DFT results

Calculations on CoPt3Al4 (R3, #146) with PBEsol yield a volume per atom of 13.8 Å^3/atom.

With r2SCAN+rVV10, we obtain for ScNbMn2 (P4/mmm, #123) a total magnetic moment per atom of 1.12 Bohr magnetons per atom.

With r2SCAN+SOC, we obtain for Zr2Ti2AsSb (I4mm, #107) a formation energy of -0.90 eV/atom.

With PET-OMAD-S (machine-learned potential), we obtain for Ti2Cu3Ag (P-6m2, #187) a volume per atom of 13.7 Å^3/atom.

Calculations on theta-aluminum(III) oxide (under an applied pressure of 3 GPa) with PBEsol yield a lowest Γ-point phonon frequency excluding acoustic modes (imaginary reported as negative) of 185.8 cm^-1, a direction-averaged lattice contribution to the thermal conductivity at 300 K of 38.34 W/mK and an average lattice thermal conductivity of the isotopically pure crystal at 300 K of 38.41 W/mK. In experiments on Al2O3 (sapphire, R-3c) at ambient pressure, the thermal conductivity is 0.35 W/(cm K) (300 K).

Calculations on wurtzite ZnTe (P63mc) (-1.2% biaxial strain in the (0001) plane) with PBEsol yield a calculated lowest direct bandgap of 1.294 eV. When ZnTe (P63mc) is measured, the band gap is 2.3 eV (nanostructure, micro-photoluminescence of single nanowires at room temperature).

Calculations on Zr3RhPd2Al3 (P-62m, #189) with SevenNet-0 (machine-learned potential) (remark: doubtful: it relaxed to a cell whose proportions differ from the given one's by over 8%) yield a lowest Γ-point phonon frequency excluding acoustic modes (imaginary reported as negative) of 77.79 cm^-1.

Calculations on ZrAlZn (I4mm, #107) with N12 yield a lowest Γ-point phonon frequency excluding acoustic modes (imaginary reported as negative) of 139.4 cm^-1.

With PBEsol+D3(BJ), we obtain for Rb4CdP2 (R-3m, #166) a reciprocal of the direction-averaged inverse hole effective mass of 1.687 mₑ.

With PBEsol, we obtain for BaPdGe3 (I4mm, #107) (remark: without LO-TO splitting) a highest-frequency Γ mode without LO–TO splitting of 205 cm^-1.

With PBEsol, we obtain for Ba2Sb2O5 (P2_1/c, #14) a calculated lowest direct bandgap of 1.632 eV.

With HSE06, we obtain for SrLiAs (P6_3/mmc, #194) a volume per atom of 23.7 Å^3/atom. In experiments on SrLiAs (Pnma), the volume is 23.13 Å³/atom (295 K, diffraction).

With r2SCAN, we obtain for InHCl (I4/mmm) (at 4 GPa) (remark: doubtful: two programs disagree under PBEsol) a volume per atom of 19.9 Å^3/atom.

With HSE06, we obtain for Cs5AgCl4 (I4/mmm) a lowest Γ-point phonon frequency excluding acoustic modes (imaginary reported as negative) of 16.51 cm^-1.

With SevenNet-l3i5 (machine-learned potential), we obtain for MgSc3O (Pm-3m) (+3% shear strain between [110] and [001]) an E(ε) − E(0) of 2.244 meV atom⁻¹ and a shear stress of 1.331 GPa.

With PET-OMAD-S (machine-learned potential), we obtain for W2TaAl (P4_2/mmc, #131) a bulk elastic modulus of 219 GPa.